Simulation summary

HSE06+D3 run on hexagonal Al1 N3 Ti4 in P63/mmc, #194 finished: volume = 10.7 Å³/atom [measured: volume = 11.33 Å³/atom (diffraction)]
OFR2 run on tetrahedrite Cu12Sb4S13 finished: formation energy = -0.26 eV/atom [measured: formation enthalpy = -929.8 kJ/mol (powder, 298 K, EMF with a Cu+ solid electrolyte)]
PET-OMATPES (a learned potential that was trained on r²SCAN), at its own relaxed structure and not DFT's run on ICl in P21/c finished: volume = 37.5 Å³/atom [measured: volume = 35.72 Å³/atom (diffraction)]
r2SCAN run on triclinic thallium antimony disulfide finished: formation energy = -0.42 eV/atom
HSE06+D3 run on 1T-platinum disulphide (remark: without LO-TO splitting) finished: highest zone-center phonon = 360 cm-1 [measured: PtS2 (P-3m1): highest zone-centre phonon = 343 cm⁻¹ (film, Raman)]
r2SCAN run on α-niobium hemicarbide in Pnma, #62 finished: formation energy = -0.59 eV/atom [measured: Nb2C (α, orthorhombic): formation enthalpy = -186.3 kJ/mol]
HSE06+D3 run on zinc-blende AlP in F-43m finished: volume = 19.9 Å³/atom
optB88-vdW, Reuss's bound, as under hydrostatic pressure run on rhombohedral dipotassium magnesium dicarbonate in R-3m, #166 finished: bulk modulus = 56 GPa [measured: bulk modulus = 57 GPa (single crystal, synchrotron single-crystal XRD in a diamond-anvil cell)]
revPBE+D3 run on KGaSnSe4 in I222 finished: lattice constant a = 6.414 Å, lattice constant b = 8.022 Å, lattice constant c = 8.027 Å
PBE0 run on ferroselite (iron diselenide) finished: formation energy = -0.26 eV/atom [measured: formation enthalpy = -108.7 kJ/mol (298 K)]
RPBE run on cubic disodium molybdate in Fd-3m, #227 (remark: of the electrons alone, at long wavelengths) finished: refractive index = 1.66, birefringence = 0.000 [measured: refractive index = 1.714]
HSE06+D3 run on rock-salt LiCl in Fm-3m (remark: of the electrons alone, at long wavelengths) finished: refractive index = 1.71, birefringence = 0.000 [measured: refractive index = 1.662 (at 589 nm, 298 K)]
r²SCANh run on tetragonal Ba1 Cu1 Nd2 O5 in P4/mbm, #127 (remark: 4f moments left out) finished: spin moment of Cu = 0.66 μB
r²SCANh run on ZB indium monophosphide, geometry: r2SCAN-rVV10 finished: computed least direct gap = 1.55 eV [measured: band gap = 1.3 eV (sphalerite)]
revTPSS run on rhombohedral cobalt titanium trioxide in R-3, #148 finished: volume = 10.2 Å³/atom [measured: volume = 10.27 Å³/atom (diffraction)]
PBE run on tetragonal lithium gadolinium tetrafluoride in I41/a, #88 finished: bulk modulus = 74 GPa [measured: bulk modulus = 76 GPa (Birch-Murnaghan fit)]
RPA run on B20 MnSi in P213, on the r2SCAN structure finished: cohesive energy = 3.85 eV per atom
PBE run on EuPd2Si2 in I4/mmm finished: volume = 18.0 Å³/atom
LAK run on CsCl-type GdRh finished: magnetic moment = 3.46 μB/atom [measured: GdRh (phase not stated): saturation moment per atom = 3.3 μB (4.2 K)]
r²SCAN0 run on NiSO4 in Cmcm finished: volume = 10.6 Å³/atom [measured: volume = 10.68 Å³/atom (diffraction)]
r²SCANh run on cubic potassium fluoride in Fm-3m, #225 finished: isotropic shear modulus = 18.4 GPa, isotropic Young's modulus = 47.1 GPa, isotropic Poisson's ratio = 0.281, elastic constant C11 = 78.3 GPa, elastic constant C12 = 14.6 GPa, elastic constant C13 = 14.6 GPa [measured: shear modulus = 16.7 GPa (NaCl structure, polycrystal, 298 K, Voigt-Reuss-Hill average of single-crystal constants, from single-crystal elastic constants), Young's modulus = 41 GPa, Poisson's ratio = 0.27 (rock salt, 298 K, Hill average of single-crystal constants, ultrasonic pulse), C11 = 64.9 GPa (single crystal, 300 K), C12 = 14.27 GPa (B1, single crystal, 298 K, adiabatic)]
r²SCAN+D4 run on orthorhombic As1 Ce1 Rh1 in Pnma, #62 finished: formation energy = -1.25 eV/atom
AM05 run on orthorhombic dicadmium stannate finished: lattice constant a = 5.570 Å, lattice constant b = 9.961 Å, lattice constant c = 3.200 Å [measured: a = 5.546, b = 9.888, c = 3.193 Å (diffraction, on the paper's own axes)]
r²SCANh run on BaGa4Se7 in Pc finished: volume = 26.8 Å³/atom [measured: volume = 26.01 Å³/atom (93 K, diffraction)]